## CaLa2CoBi (space group Imma)
vdW-DF3-opt1 results
DOS near E_F (about ±0.2 eV): 0.697 states/eV per atom

## PS₂ (space group P3̄m1)
r2SCAN+D3(BJ) results
atomic volume: 17.8 Å^3/atom

## Zr₂SiGeO₈ (space group I4̄m2)
rigid-ion Morse (force field) results
atomic volume: 11.4 Å^3/atom

## rock salt niobium carbide, +3.38% [110]/[001] shear strain
HISS results
computed E_g: 0.00 eV
lab value: unstrained NbC (Fm-3m): band gap = 0 eV (a metal, no gap)